Sc2HfIr3 (space group Cmmm) by r2SCAN → average volume per atom 17.0 Å^3/atom
Al2Si2O7 (space group P-1) by HSE06 → average volume per atom 10.4 Å^3/atom
Mg2GaNbO6 (space group R3) by r2SCAN → average volume per atom 10.5 Å^3/atom
dicobalt silicide (Co2Si) (space group Pnma) by r2SCAN → average volume per atom 10.4 Å^3/atom; vs experimental value: volume = 10.89 Å³/atom (diffraction)
Ti3SnO8 (space group P2/m) by B3LYP → average volume per atom 12.1 Å^3/atom
Ba3BiO (space group Pm-3m) by r²SCAN+rVV10 → average volume per atom 31.7 Å^3/atom
mercury difluoride (HgF2) (space group P4_2/mnm) by r2SCAN → average volume per atom 16.7 Å^3/atom; vs experimental value: HgF2 (Fm-3m): volume = 14.17 Å³/atom (diffraction)
ordered Hf1.5Ti0.5Ni (space group Fd-3m) by r2SCAN → average volume per atom 17.0 Å^3/atom
Cd7Si3Se13 (space group R3) by r²SCAN+rVV10 → average volume per atom 27.8 Å^3/atom
Rb2ZnI4 (space group P21/m) by r²SCAN+rVV10 → average volume per atom 42.6 Å^3/atom
Bi13O20 (space group I23) by r2SCAN → average volume per atom 16.7 Å^3/atom; vs experimental value: volume = 16.32 Å³/atom (diffraction)
Li16Hf8WMo7O48 (space group R3) by r²SCAN+U → average volume per atom 10.6 Å^3/atom
Sn3As4 (space group P-43m) by r2SCAN → average volume per atom 28.1 Å^3/atom
silver metaniobate (AgNbO3) (space group R3c) by r²SCAN+rVV10 → average volume per atom 12.1 Å^3/atom; vs experimental value: AgNbO3 (Pbcm): volume = 12.15 Å³/atom (292 K, diffraction)
TlSrMg3V3O12 (space group C2/c) by r2SCAN → average volume per atom 12.7 Å^3/atom
Sb3O5F4 (space group C2/c) by r²SCAN+rVV10 → average volume per atom 13.3 Å^3/atom